compound, symmetry, system, theory, remark, result, experimental value
CdGa2HfO6, P-3m1, -, SevenNet-l3i5+D3(BJ) (machine-learned potential), -, elastic tensor component C44 62.83 GPa; Voigt-Reuss-Hill Poisson ratio ν_VRH 0.354, -
SnTe, P3m1, -, vdW-DF3-opt2, -, computed band gap 0.00 eV, SnTe (Fm-3m): band gap 0.3 eV (0 K)
Mn2InAl, P4/mmm, -, SCAN+rVV10, -, DOS near EF (about ±0.2 eV) 0.690 states/eV per atom; Fermi-surface average of vF 3.823 10⁵ m/s; spin polarization around the Fermi energy -55.22 %; largest local magnetic moment (spin contribution) 3.493 μ_B, -
CuI, F4̄3m, on the lattice of CuAt, GGA-PBEsol, without LO-TO splitting, highest-frequency Γ mode without LO–TO splitting 101 cm^-1, "unstrained CuI (F-43m): highest zone-centre phonon 126 cm⁻¹ (300 K, inelastic neutron scattering)"
TaZnSi₂, P4/mmm, -, r2SCAN meta-GGA, -, calculated density 8.614 g/cm³; mean NN distance 2.692 Å; a-axis length 4.062 Å; c-axis length 3.535 Å; average distance from the Si site to its 12 nearest neighbors 2.752 Å, -
Ga₂In₂AlN₅, R3̄m, on the lattice of Sc2In2AlN5, GGA-PBEsol, without LO-TO splitting, highest-frequency Γ mode without LO–TO splitting 597 cm^-1, -
Ba₄SrAu₂S₄O₄, Immm, -, GGA-PBEsol, -, cell volume per atom 22.1 A^3/atom, -
RePtMo₂S₈, P6̄m2, -, r2SCAN+D3(BJ), -, cell volume per atom 18.3 A^3/atom, -